At the optPBE-vdW level, monoclinic MnAg₂ intermetallic in C2/m shows an energy of formation of 0.22 eV per atom.
According to AM05, hexagonal SrPdAs (strontium palladium arsenide) in P6̄m2 has an energy of formation of -0.98 eV per atom.
At the SCAN level, orthorhombic RbScGaF₇ (rubidium scandium gallium fluoride) in Immm (remark: doubtful: it includes the strain energy of another functional's geometry) shows an energy of formation of -3.47 eV per atom.
According to hybrid DFT (HSE06), orthorhombic NbMoPtAl₅ intermetallic in Pmm2 has an energy of formation of -0.56 eV per atom.
According to rev-vdW-DF2, trigonal Pt₃Hf₂S₅Se₅ in P3m1 has an energy of formation of -0.86 eV per atom.
At the DFT (r2SCAN) level, CrS in P63/mmc (remark: not the ground state) shows an energy of formation of -0.85 eV per atom. Experimentally, CrS (α) has a formation enthalpy of -155.65 kJ/mol (298 K).
According to rev-vdW-DF2, FeC4O4 in Ibam has an energy of formation of -0.72 eV per atom. In experiments on Fe3(CO)12 (P21/c), the formation enthalpy is -1849 kJ/mol (298 K, high-temperature microcalorimetry).
According to DFT (r2SCAN), tetragonal TaTiNi₂ intermetallic in P4/mmm has an energy of formation of -0.19 eV per atom.